Computed values

The (10-10) facet of Mg6SeTe5 (#164) (7.1 Å thick layer) was studied in PBE0@PBE, where its IP equals 5.05 eV.

Within PBE, the (010) facet of CsGeBr2Cl (#8) (4.0 Å thick layer) is found to have an IP of 5.94 eV.

The (0001) facet of β-Si3N4 (5.9 Å thick layer) was studied in PBE, where its IP equals 6.16 eV.

A two-dimensional (2D) nanosheet of Hf2TiSe6 (#12) (thickness 1 layer) was studied in r2SCAN+D3(BJ), where its IP equals 5.69 eV.

The (110) facet of LiAsSe2 (#12) (10.8 Å thick layer) was studied in PBEsol, where its IP equals 5.10 eV.

The (100) facet of Ga2PAs (#115) (9.8 Å thick layer) was studied in HSE06@PBE, where its IP equals 5.43 eV.

Within revTPSS, the (110) facet of chalcopyrite LiInSe2 (#122) (4.2 Å thick layer) is found to have an IP of 6.02 eV.

The (11-20) surface of Al3P2As (P3m1) (3.9 Å film) was studied in LDA, where its IP equals 6.07 eV.

The (100) facet of ScInN2 (#12) (20.4 Å thick layer) was studied in PBE, where its IP equals 4.11 eV.

The (11-20) facet of K2PtC2 (#164) (5.1 Å thick layer) was studied in PBEsol, where its IP equals 1.36 eV.

The (100) surface of alpha-cristobalite SiO2 (P43212) (7.6 Å film) was studied in LAK, where its IP equals 8.53 eV. As measured, SiO2 (amorphous) has an ionisation energy of 9.4 eV.

Within PBE, the (010) surface of CaF2 (Pnma) (5.5 Å film) is found to have an IP of 8.53 eV. In experiments on CaF2 (Fm-3m), the ionisation energy is 11.96 eV (printed as work function, counted from valence band top).

The (100) facet of InGa2Al3Sb6 (#5) (13.3 Å thick layer) was studied in PBE, where its IP equals 4.69 eV.

Within PBEsol, the (100) facet of HfSiSe (#129) (7.1 Å thick layer) is found to have an IP of 4.95 eV.

A two-dimensional (2D) nanosheet of Ge2SSe (#11) (4 ML) was studied in rev-vdW-DF2, where its IP equals 4.89 eV. In experiments on Ge2SSe (alloy, Pnma), the ionisation energy is 5.6 eV (XPS).

The (001) facet of rock-salt TlI (14.2 Å thick layer) was studied in PBE, where its IP equals 5.36 eV. Experimentally, TlI (Cmcm) has an ionisation energy of 5.6 eV (p-type).

A two-dimensional (2D) nanosheet of SnPtS2Se2 (#6) (2 ML) was studied in PBE+D3(BJ) (remark: doubtful), where its IP equals 5.24 eV.

Within LDA, the (100) facet of InGaAsSb (#25) (10.9 Å thick layer) is found to have an IP of 4.68 eV.

The (001) facet of pyrite-type CdS2 (#205) (12.6 Å thick layer) was studied in HSE06@PBE, where its IP equals 5.56 eV.

The (100) facet of IrSbTe (#29) (6.4 Å thick layer) was studied in r²SCAN, where its IP equals 4.99 eV.

A two-dimensional (2D) nanosheet of H2FeO2 (#164) (2 ML) was studied in vdW-DF, where its IP equals 1.75 eV.

Within HSE06, the (010) surface of TiGeO4 (Cmmm) (16.3 Å film) is found to have an IP of 8.74 eV.

The (001) facet of ZrTiO4 (#13) (7.6 Å thick layer) was studied in LDA, where its IP equals 6.18 eV.

Within HSE03, a (10-10)-oriented film of InGaAlAs3 (ca. 7 Å thick, in the ordered crystal's own setting) is found to have an IP of 5.18 eV.